DFT results

Crystal & Symmetry & experimental value & Functional & Volume [Å³/atom] \\
\hline
Ba6ZrO8 & Fm-3m & - & rigid-ion Morse (force field) & 21.1 \\
hafnium titanium nickel silicide (HfTiNiSi$_2$) & Pmc2$_1$, orthorhombic & - & HISS & 14.4 \\
titanium zirconium sulfide (TiZrS$_4$) & C2/c, monoclinic & - & r2SCAN+D3(BJ) & 20.9 \\
SrAgTeF & P4/nmm, tetragonal & - & PET-MAD-S 1.6+D3(BJ) (machine-learned potential) & 22.3 \\
Pt-Cu-Ga compound PtCu$_4$Ga & P$\bar{3}$m1, trigonal & - & r²SCAN & 12.7 \\
In2GeS5 & P1 & - & PET-OMat-S (machine-learned potential) & 29.6 \\
Pd2AgGa & P4/mmm & - & r²SCAN & 15.2 \\
Ba$_2$CaTeO$_6$ & Fm$\bar{3}$m, cubic & - & GGA-PBEsol & 14.7 \\
Sn2S2TeSe & Pmc21 & - & rev-vdW-DF2 & 26.4 \\
Mg-Cd-Y-Ag compound Mg$_4$Cd$_2$Y$_3$Ag$_3$ & Imm2, orthorhombic & - & r²SCAN & 21.7 \\
C$_4$N$_2$H$_{12}$Cl & P2$_1$/c, monoclinic & volume = 8.97 Å³/atom (100 K, diffraction) & GGA-PBEsol & 8.5 \\
magnesium silver tin selenide (MgAg$_2$SnSe$_4$) & I$\bar{4}$2m, tetragonal & - & HSE & 27.6 \\
HfZrIBr$_3$Cl$_2$ & P1, triclinic & - & rev-vdW-DF2 & 30.4 \\
Ba$_4$Cu$_8$Te$_5$Se$_3$ & Pm, monoclinic & - & GGA-PBEsol & 23.3 \\
niobium tungsten germanide (Nb$_2$WGe$_2$) & P4/mbm, tetragonal & - & HSE & 16.0 \\
Fe-Ni compound FeNi$_5$ & P4/mmm, tetragonal & - & EAM (force field) & 11.0 \\